Computed values

tetragonal AlPd₆Y (P4/mmm) | AM05 | calculated band gap 0.00 eV
B5N2P2As (Cm) | HSE06 | calculated band gap 0.86 eV
InNb₂C MAX phase | r2SCAN | lowest optical phonon at the zone centre (negative if imaginary) 67.63 cm⁻¹
orthorhombic Be₄MgS₂Se₃ (Imm2) | PET-MAD-S 1.6 (machine-learned potential) (remark: without LO-TO splitting) | top optical phonon 601 cm-1
cubic Ga₃Ca (Pm3̄m) | PBEsol | elastic Debye temperature 326.9 K
MoNbW2C2 (Pm) | r2SCAN+rVV10 | density of states within about 0.2 eV of the Fermi level 0.388 states/eV per atom
rhombohedral Al₇PAs₄Sb₂ (R3m) | PBEsol (remark: without LO-TO splitting) | top optical phonon 427 cm-1
monoclinic TlAuBr₄ (C2/m), -1.5% isotropic strain within the (010) plane | HSE06 | calculated band gap 1.34 eV
hexagonal Cu₂Eu₂SiGe (P6̄m2) | r2SCAN | lowest optical phonon at the zone centre (negative if imaginary) 74.33 cm⁻¹
rock-salt CaO (Fm-3m), +1.6% biaxial strain in the (111) plane, other dimensions held | r2SCAN+D3(BJ)-ATM | static permittivity 15.0; vs expt.: unstrained CaO (Fm-3m): static permittivity 11.8 (ceramic, at 1 MHz)
tetragonal Fr₂PI₅ (I4mm) | PBE0 | calculated band gap 3.27 eV
Ag2Zn3 (P-3m1) | HSE06 | calculated band gap 0.00 eV
KMg3ZnPAs2 (Pmm2) | HSE06 | calculated smallest direct gap 1.884 eV
trigonal Al₃NP₂ (P3m1) | PET-OMat-S+D3(BJ) (machine-learned potential) (remark: without LO-TO splitting) | top optical phonon 672 cm-1
W3Se2Te4 (P3m1) | rVV10 (remark: without LO-TO splitting) | top optical phonon 272 cm-1
trigonal ZrTa₂Si₂C₅ (P3m1) | OFR2 | density of states within about 0.2 eV of the Fermi level 0.346 states/eV per atom
CsCl-type RhMn, +0.8% isotropic strain within the (110) plane | HSEsol | net moment 2.36 μB/atom
rhombohedral Y₃NO₃ (R3̄m) | EV93 | mean electronic relative permittivity 4.701 | long-wavelength refractive index (mean over directions) 2.168 | birefringence (extraordinary less ordinary index) 0.100
rhombohedral MoTa₄ (R3̄m), +1.5% axial strain in the [112̄0] direction | r2SCAN | density of states within about 0.2 eV of the Fermi level 1.019 states/eV per atom | energy relative to the unstrained cell 2.222 meV/atom | uniaxial stress, positive in tension 2.817 GPa
rhombohedral Zn₂YSbO₆ (R3) | SG4 (remark: doubtful) | hole mass (harmonic mean over directions) 3.799 m_e
sinoite (Si₂N₂O), (001) plane strained biaxially by +4.5%, remaining dimensions unchanged | HSE06 | calculated band gap 5.81 eV
trigonal Sn₂SrTe₃ (P3̄m1) | PBEsol | energy of formation -0.73 eV/atom
tetragonal YBaS₂F (P4/mmm) | PBEsol | bulk modulus 68 GPa
Al3B3As4Sb2 (P3m1), +0.75% biaxial strain in the (0001) plane | r2SCAN+SOC | energy relative to the unstrained cell 1.249 meV/atom | mean in-plane stress, positive in tension 1.313 GPa
trigonal Ni₂SrF₆ (P3̄1m) | HSE06 (remark: without LO-TO splitting) | top optical phonon 457 cm-1
tetragonal SnZnSb₂ (I4̄2d), -0.75% isotropic strain within the (110) plane | HSE06 | calculated band gap 0.52 eV; vs expt.: unstrained SnZnSb2 (I-42d): band gap 0.4 eV
NiC2N2S2 (C2/m) | LDA+U | largest spin moment on one atom 1.554 μB; vs expt.: ordered moment 1.75 μB (for Ni, 1.5 K, neutron powder diffraction)
orthorhombic Ni₅Co (Cmmm) | EAM (force field) | bulk modulus 180 GPa
tetragonal Zn₂SnCdTe₄ (I4̄), -0.75% axial strain in the [001] direction | vdW-DF2 | volume 38.2 Å³/atom
cubic AsCu₃ (Pm3̄m), P = 3 GPa | HSE06 | volume 12.8 Å³/atom; vs expt.: AsCu3 (P-3c1) at ambient pressure: volume 13.48 Å³/atom (diffraction)
orthorhombic Ni₃Mo (Pmmm) | LDA (remark: doubtful: it includes the strain energy of another functional's geometry) | energy of formation -0.03 eV/atom
hexagonal AgNa₃Te (P6₃/m) | HSE06 (remark: doubtful) | density of states within about 0.2 eV of the Fermi level 0.186 states/eV per atom